DFT-LDA run on As2BiGa4P in Amm2, no. 38 (remark: without LO-TO splitting) finished: ω_max(Γ) = 332 1/cm
r2SCAN meta-GGA run on NbAuLi in Cmme, at 12 GPa (remark: without LO-TO splitting) finished: ω_max(Γ) = 499 1/cm
PET-OMat-S (machine-learned potential) run on B2FeO6Sc in R-3, no. 148 (remark: not the ground state; without LO-TO splitting) finished: ω_max(Γ) = 1190 1/cm
rVV10 run on LiI in P-3m1, -1% uniaxial strain along [1-100] (remark: without LO-TO splitting) finished: ω_max(Γ) = 292 1/cm; vs experiment: LiI (Fm-3m): highest zone-centre phonon = 144 cm⁻¹ (film, far-infrared transmission)
MACE-MPA-0 (machine-learned potential) run on InRu2Ta in Fm-3m, no. 225 (remark: without LO-TO splitting) finished: ω_max(Γ) = 231 1/cm
HISS run on NaSSeY in R3m, no. 160 (remark: without LO-TO splitting) finished: ω_max(Γ) = 270 1/cm
DFT (PBEsol) run on polar orthorhombic O2Zr, +3.6% shear strain between [001] and [010] (remark: without LO-TO splitting) finished: ω_max(Γ) = 712 1/cm; vs experiment: unstrained O2Zr (monoclinic, P21/c): highest zone-centre phonon = 757 cm⁻¹ (highest Raman-active mode, Raman spectroscopy)
HISS run on GaLiMgZn2 in I-4m2, no. 119 (remark: without LO-TO splitting) finished: ω_max(Γ) = 270 1/cm
r2SCAN meta-GGA run on HfGeO4 in P21212 (remark: without LO-TO splitting) finished: ω_max(Γ) = 783 1/cm
r2SCAN meta-GGA run on Cd5SSe5Zn in R3, no. 146, +1% biaxial strain in the (0001) plane (remark: without LO-TO splitting) finished: ω_max(Γ) = 265 1/cm
WC run on PbRu in Pm-3m, no. 221, on the lattice of RuSn (remark: without LO-TO splitting) finished: ω_max(Γ) = 177 1/cm
r2SCAN meta-GGA run on Al4Ga3InLa2 in Amm2, no. 38, +0.8% uniaxial strain along [001] (remark: without LO-TO splitting) finished: ω_max(Γ) = 285 1/cm
HSE06 hybrid DFT run on monoclinic MoO4Zn, -4.5% biaxial strain in the (100) plane (remark: without LO-TO splitting) finished: ω_max(Γ) = 927 1/cm; vs experiment: unstrained MoO4Zn (P2/c): highest zone-centre phonon = 878 cm⁻¹ (powder, FT-Raman)
vdW-DF3-opt1 run on α-FeSi2, -2% uniaxial strain along [001] (remark: without LO-TO splitting) finished: ω_max(Γ) = 584 1/cm
HSE06 hybrid DFT run on AsB2P in Pmc2_1, no. 26, -1.2% biaxial strain in the (001) plane (remark: without LO-TO splitting) finished: ω_max(Γ) = 815 1/cm
HSE06 hybrid DFT run on TaNb2Cr2Mo in Cmmm, +2.4% biaxial strain in the (010) plane (remark: without LO-TO splitting) finished: ω_max(Γ) = 250 1/cm
r2SCAN meta-GGA run on F6HgSi in R-3, no. 148, on the lattice of HgGeF6 (remark: without LO-TO splitting) finished: ω_max(Γ) = 686 1/cm
DFT (PBEsol) run on CdMg5O6 in P4/mmm, no. 123 (remark: without LO-TO splitting) finished: ω_max(Γ) = 656 1/cm
r2SCAN meta-GGA run on B2 AlNi in Pm-3m, no. 221, +1% uniaxial strain along [110] (remark: without LO-TO splitting) finished: ω_max(Γ) = 313 1/cm
DFT (PBEsol) run on As3CuO8 in C2/m, no. 12 (remark: without LO-TO splitting) finished: ω_max(Γ) = 894 1/cm
DFT (PBEsol) run on Hf2Ir6Pt3Zr in C2/m, no. 12, +1.5% biaxial strain in the (001) plane (remark: without LO-TO splitting) finished: ω_max(Γ) = 216 1/cm
MACE-MPA-0 (machine-learned potential) run on HgSTe3Zn3 in P3m1, no. 156 (remark: without LO-TO splitting) finished: ω_max(Γ) = 272 1/cm
r2SCAN meta-GGA run on stannite-type Cu2HgS4Sn, +1.5% biaxial strain in the (001) plane, other dimensions held (remark: without LO-TO splitting) finished: ω_max(Γ) = 329 1/cm
PET-MAD-S 1.6 (machine-learned potential) run on Mg2S4SeZn3 in Imm2, no. 44 (remark: without LO-TO splitting) finished: ω_max(Γ) = 408 1/cm